| formula | space group | system | functional | remark | bulk modulus [GPa] | experimental value |
|---|---|---|---|---|---|---|
| LiAlS2 | P-4m2 | - | GAM | - | 49 | - |
| NiPtMo₂ | #47 | - | MACE-MPA-0 (machine-learned potential) | - | 258 | - |
| HfCo₂Si₂ | #139 | at 6 gigapascals | PBEsol | - | 233 | - |
| PbCdSTe | #25 | - | PET-OMAD-S (machine-learned potential) | - | 33 | - |
| chalcopyrite magnesium silicon phosphide | #122 | - | PBEsol | - | 76 | - |
| InCu₄Sc | #216 | - | PBEsol | - | 130 | - |
| Pt₄Ti₄Si₃Ge | #215 | - | LDA | - | 186 | - |
| AlNiMoNb | #216 | - | PBEsol | - | 191 | - |
| Ga3AlP2Sb2 | P3m1 | - | PBEsol | - | 63 | - |
| Ca2SiO4 | Pbam | - | rigid-ion Morse (force field) | - | 150 | Ca2SiO4 (P21/c): bulk modulus = 103 GPa (powder) |
| Ti₂Hf₂C | #164 | - | HSE06 | - | 132 | - |
| In₂CuAgS₄ | #121 | - | r2SCAN | - | 67 | - |
| VPSe | #71 | - | SevenNet-0 (machine-learned potential) | - | 114 | - |
| Al₂Sc₆CO | #225 | - | SevenNet-0 (machine-learned potential) | - | 94 | - |
| Y2ZnGa3 | P3m1 | - | PET-OMAD-S (machine-learned potential) | - | 74 | - |
| Cs2RbTlCl4 | I4/mmm | - | PET-OMat-S+D3(BJ) (machine-learned potential) | - | 16 | - |
| Hg₃CdSe₃Te | #160 | - | PBEsol | - | 48 | - |
| InHgAsSe | #160 | - | PBEsol | - | 53 | - |
| CuZrBa | #129 | - | MACE-MPA-0 (machine-learned potential) | doubtful: it relaxed to a cell whose proportions differ from the given one's by over 8% | 35 | - |
| BiLuO₂I₂ | #99 | - | optB88-vdW | - | 35 | - |
| BeCd2S2Se | I-4m2 | - | PET-OMAD-S (machine-learned potential) | - | 65 | - |
| BaSrBiTaO6 | R3 | - | SevenNet-0 (machine-learned potential) | - | 111 | - |
| SnPtTe4 | Imma | - | PET-MAD-S 1.6 (machine-learned potential) | - | 27 | - |
| HfSiC₂ | #186 | - | PET-OMAD-S+D3(BJ) (machine-learned potential) | - | 176 | - |